Ti2Pt2GeSi (R3m), neutral Pt-on-Si antisite (site 1 of 2), 48-atom cell, from the pure elements
functional: r²SCAN
formation energy: 2.56 eV

BaAgF5 (No. 2)
functional: r2SCAN+D3(BJ)-ATM
remark: doubtful: it includes the strain energy of another functional's geometry
ΔHf: -2.54 eV per atom

BaSiF6 (No. 225), neutral Ba vacancy, supercell size: 32 atoms
functional: r²SCAN
total magnetic moment per cell: 2 μB
max. atomic spin moment ms: 0.196 μB

(110) Ti6C5 surface (No. 12), d_slab = 8.7 Å
functional: vdW-DF3-opt1
remark: doubtful: it includes the strain energy of another functional's geometry
surface energy γ: 3.03 J m⁻²

(110) YPtPdIn surface (No. 216), d_slab = 9.5 Å
functional: TM
DOS near EF (about ±0.2 eV): 0.530 states/eV per atom

Si6C (R3m)
functional: r²SCAN
cell length a: 3.642 angstrom
c-axis lattice parameter: 63.26 angstrom

Ba3Sr3SnGeO2 (R-3m)
functional: r²SCAN
B0: 45 GPa

(110) Sr2SnO4 surface (No. 64), d_slab = 13.0 Å
functional: HISS
calculated band gap: 4.83 eV
experiment: bulk Sr2SnO4 (Cmce): optical gap = 4.6 eV (roughly, at an unstated temperature, by optical absorption)

Ag3GeS4 (No. 31)
functional: PET-MAD-S 1.6 (machine-learned potential)
frequency of the lowest Γ-point optical mode (negative values denote imaginary frequencies): 23.71 cm-1

GdCo9Si2 (No. 141), Mn replacing Co (12-fold site), 1 out of 18
functional: GAM
DOS near EF (about ±0.4 eV): 1.090 states/eV per atom
electron spin polarization in an energy window around EF: -58.31 %
total magnetic moment per cell: 38.4 μB
max. atomic spin moment ms: 6.621 μB

(11-20) BaSrRhGe surface (No. 160), d_slab = 8.6 Å
functional: PBEsol
DOS near EF (about ±0.2 eV): 0.729 states/eV per atom

MnCr2GeTe6 (No. 146), Sn replacing Cr (site 1 of 2), 1 out of 6
functional: PBEsol+DMFT
largest paramagnetic-state d-shell local moment at long times: 3.330 μB
maximum short-time (τ = 0) d-shell moment: 3.563 μB